Calculated properties

* Sn4As2Se (space group #63): r²SCAN+rVV10 volume 25.5 Å³ per atom
* BaCa2MnPHF4 (space group #166): r2SCAN bulk modulus 62 GPa
* LiMnO2 (lithium manganese(III) oxide) (space group #15): r²SCAN+U largest atomic moment 3.31 μB, magnetisation 0.00 T, lead of parallel spins over the best other order -25 meV per magnetic atom; vs experiment: LiMnO2 (Pmmn): ordered moment 3.69 μB (for Mn, at 11 K, by neutron diffraction, on a powder)
* RuSF2 (space group #152): r²SCAN+rVV10 formation energy -1.33 eV per atom
* FeCo8Ir3B4 (space group #6): r2SCAN magnetic moment 1.00 μB per atom
* Mn3FeSi4 (space group R3): r2SCAN formation energy -0.32 eV per atom
* ordered Ga0.2Al0.8N (space group #82): r2SCAN density 3.88 g/cm³, energy above competing phases 20 meV/atom, cohesive energy 5.53 eV/atom
* InNbO3 (space group #148): r2SCAN magnetic moment 0.00 μB per atom
* LaScHfO5 (space group #70): r2SCAN density 6.78 g/cm³, energy above competing phases 50 meV/atom, cohesive energy 7.37 eV/atom
* HgV2O6 (mercury(II) metavanadate) (space group #60): r2SCAN bulk modulus 125 GPa
* Hf2TiC3 (space group #164): r²SCAN+DMFT at 600 K with a fixed double counting, paramagnetic paramagnet's gap by DMFT 0.0 eV, mass enhancement by DMFT 1.02, electronic heat capacity coefficient γ by DMFT, per formula unit 1.8 mJ/(mol K²), largest instantaneous local moment along one axis by DMFT 1.45 μB, paramagnet's largest lasting local moment along one axis by DMFT 0.06 μB
* palmierite-type strontium orthovanadate: G0W0 with the Bethe-Salpeter equation (from r²SCAN) (remark: estimated for the indirect exciton, with the direct one at 4.23 eV) calculated optical gap by G0W0 and the Bethe-Salpeter equation 4.05 eV; vs experiment: band gap 3.45 eV (powder, 295 K, UV-visible diffuse reflectance)
* CoGeMo2Se6 (space group #1): r²SCAN+rVV10 density 6.17 g/cm³, energy above competing phases 53 meV/atom, cohesive energy 4.26 eV/atom
* Tm3ScS6 (space group #12): r2SCAN shear modulus 39 GPa, Young's modulus 95 GPa
* Rb3SiTe3 (space group #12): r2SCAN shear modulus 9 GPa, Young's modulus 22 GPa
* Al2VO4 (space group #122), gap: HSE06, wavelength: 589, thickness: 500: r²SCAN with independent particles and HSE06's gap, where absorption reaches 1 per μm (remark: 0.96 eV above the gap) photon energy at which absorption reaches 1 per μm 3.42 eV
* MgTe (space group P42/mmc): r²SCAN+rVV10 volume 32.6 Å³ per atom; vs experiment: MgTe (P63mc): volume 32.42 Å³/atom (diffraction)
* W2MoN6 (space group #189): the RPA on the bulk modulus (on r²SCAN's orbitals) bulk modulus by the RPA 347 GPa
* SiO2 (silica) (space group #152): r²SCAN+rVV10 shear modulus 45 GPa, Young's modulus 100 GPa; vs experiment: shear modulus 45 GPa (quartz), Young's modulus 76 GPa (quartz, single crystal, whisker, along whisker axis)
* FeCuC (space group R-3m): r2SCAN volume 12.1 Å³ per atom
* NbBi2Sb (space group #12): r²SCAN+rVV10 density 9.78 g/cm³, energy above competing phases 141 meV/atom, cohesive energy 3.71 eV/atom, states at Fermi level 0.49 per eV per atom
* Cu2O2(SeO4) (space group #5): r²SCAN+rVV10 density 5.07 g/cm³, energy above competing phases 156 meV/atom, cohesive energy 3.64 eV/atom, states at Fermi level 0.43 per eV per atom
* Zn2GeN2 (space group Cm): r2SCAN density 6.36 g/cm³, energy above competing phases 49 meV/atom, cohesive energy 3.50 eV/atom, states at Fermi level 0.06 per eV per atom
* Ba2IrO5 (space group #62): HSE06 calculated least direct gap 2.08 eV, calculated band gap with spin-orbit coupling 1.81 eV